With rigid-ion Morse (force field), we obtain for cubic strontium tin oxide (Pm-3m) (remark: without LO-TO splitting) a highest Γ-point phonon frequency of 722 1/cm.

Calculations on rhombohedral Al2BrP (R3m) with r2SCAN meta-GGA (remark: doubtful: it includes the strain energy of another functional's geometry) yield a ΔHf of -0.31 eV per atom.

With SevenNet-0 (machine-learned potential), we obtain for tetragonal BrCl5Cs2Sn2 (I4/mmm) a bulk modulus K of 21 GPa.

Calculations on hexagonal C2HfSi (P6_3mc) with PET-MAD-S 1.6+D3(BJ) (machine-learned potential) yield a lowest optical phonon frequency at Γ (imaginary shown as negative) of 63.03 1/cm.

Calculations on Ge3Si3N8 (Pm) (+0.75% biaxial strain in the (001) plane) with r2SCAN meta-GGA yield a cell volume per atom of 11.5 A^3/atom.

Calculations on tetragonal CoFeMnPt (P4mm) (ε_biax = +2.4% in the (100) plane) with DFT (PBEsol) (remark: doubtful) yield a total magnetic moment per atom of 0.00 μ_B/atom.

Calculations on cubic AlFeNiRu (F-43m) (ε_[111] = +0.8%, uniaxial) with DFT (PBE) yield a cell volume per atom of 12.8 A^3/atom.

With PET-OMat-S (machine-learned potential), we obtain for rhombohedral HfMg2O6Si (R3) (ε_[0001] = +2.4%, uniaxial) an E(ε) − E(0) of 4.357 meV/atom and a stress along the uniaxial loading direction (positive for tension) of 5.434 GPa.

With r2SCAN meta-GGA, we obtain for rhombohedral AsI3 (arsenous iodide) (R-3) a harmonic mean of the directional hole effective masses of 1.320 m_0.

Calculations on tetragonal F12K3Mn2Rb (P-4m2) with r2SCAN meta-GGA yield a highest spin magnetic moment among all atomic sites of 2.820 μ_B.

Calculations on monoclinic Cu2S2Se2W (P2) (ε_[010] = +1.5%, uniaxial) with rev-vdW-DF2 (remark: doubtful) yield a stress along the uniaxial loading direction (positive for tension) of 1.410 GPa.

With PET-MAD-S 1.6 (machine-learned potential), we obtain for trigonal ordered Ga0.375Al0.625As (P3m1) (ε_biax = -1.2% in the (11-20) plane) a cell volume per atom of 22.5 A^3/atom.

Calculations on Pd (Fm-3m) with DFT (PBE) yield a cell volume per atom of 15.3 A^3/atom. Measurements on it find a volume of 14.75 Å³/atom (diffraction).

Calculations on tetragonal InMn2NaTe4 (I-42m) (+4.5% [110] uniaxial strain, lateral dimensions fixed) with r2SCAN meta-GGA yield a highest spin magnetic moment among all atomic sites of 4.366 μ_B.

Calculations on trigonal C2MoSi (P3m1) (ε_biax = -0.75% in the (0001) plane) with r2SCAN meta-GGA yield an electronic density of states near the Fermi level (within about 0.2 eV) of 0.429 states/eV per atom, an E(ε) − E(0) of 1.743 meV/atom and a ⟨σ∥⟩ (tension positive) of -3.204 GPa.

Calculations on monoclinic Cd4Fe6MoO16 (C2) with PBE+U yield a total magnetic moment per atom of 0.00 μ_B/atom.

Calculations on monoclinic ordered Cd0.625Zn0.375S (Cm) with MACE-MPA-0+D3(BJ) (machine-learned potential) yield a cell volume per atom of 22.9 A^3/atom.

With DFT (PBE), we obtain for a two-dimensional crystal of NbSe2 (niobium(IV) selenide) an electronic density of states near the Fermi level (within about 0.4 eV) of 0.523 states/eV per atom.

Calculations on BaPd2PAs (P4mm) with SCAN yield a ΔHf of -0.88 eV per atom.

Calculations on cubic perovskite potassium trifluoronickelate (ε_[110] = -2.4%, uniaxial) with DFT (PBE) yield a total magnetic moment per atom of 0.00 μ_B/atom.

With PBE0@PBE, we obtain for cubic ordered Si0.375Ge0.625 (P-43m) a theoretical lowest direct bandgap of 1.659 eV.

With HSE06@PBE, we obtain for orthorhombic Ge2N2O (Cmc2_1) a theoretical lowest direct bandgap of 4.419 eV.

With DFT (PBEsol), we obtain for trigonal Au2CuIn3Sn6 (P3m1) a ΔHf of -0.05 eV per atom.

With DFT (PBEsol), we obtain for monoclinic Ag3Ni3Sn2 (Pm) (ε_biax = +1.2% in the (001) plane) a theoretical energy gap of 0.00 eV.

With DFT (PBE), we obtain for tetragonal Al2CaO6Sr (P4/mmm) (+1.5% [001] uniaxial strain, lateral dimensions fixed) an electronic density of states near the Fermi level (within about 0.2 eV) of 0.647 states/eV per atom, an E(ε) − E(0) of 1.846 meV/atom and a stress along the uniaxial loading direction (positive for tension) of 3.793 GPa.

Calculations on FePdCo2 (I4/mmm) with DFT (PBEsol) yield a crystallographic density Dx of 9.864 g/cm³, an average nearest-neighbor distance of 2.554 Å, a lattice parameter a of 3.612 Å, a c lattice constant of 7.230 Å and a mean distance d_avg of the 12 nearest atoms from the Co site of 2.555 Å.

With DFT (PBE), we obtain for rhombohedral Al2LaO6Y (R32) (ε_biax = -1.5% in the (0001) plane, all other strains zero) a lowest optical phonon frequency at Γ (imaginary shown as negative) of -94.78 1/cm, an average high-frequency dielectric constant of 4.468, a directionally averaged long-wavelength refractive index of 2.114 and an optical anisotropy Δn (ne − no) of -0.031.

Calculations on tetragonal CN5Nb5Zr (P4mm) (ε_[001] = +1.6%, uniaxial) with DFT (PBEsol) yield a theoretical energy gap of 0.00 eV.

With DFT (PBE), we obtain for orthorhombic AgTe (Pnma) (ε_biax = -2.4% in the (001) plane) a CBM effective mass of 0.16 m_0.

Calculations on tetragonal CN5Nb3Ta3 (P4mm) with DFT (PBEsol) yield a ΔHf of -1.10 eV per atom.

With revPBE, we obtain for orthorhombic PtS2 (platinum disulphide) (Pnnm) a cell volume per atom of 18.6 A^3/atom. In the lab, PtS2 (P-3m1) shows a volume of 18.26 Å³/atom (diffraction).

Calculations on hexagonal AlN (aluminium nitride) (P6_3/mmc) with DFT-LDA (remark: doubtful: it includes the strain energy of another functional's geometry) yield a relative energy (rocksalt phase = 0) of 169.2 meV/atom.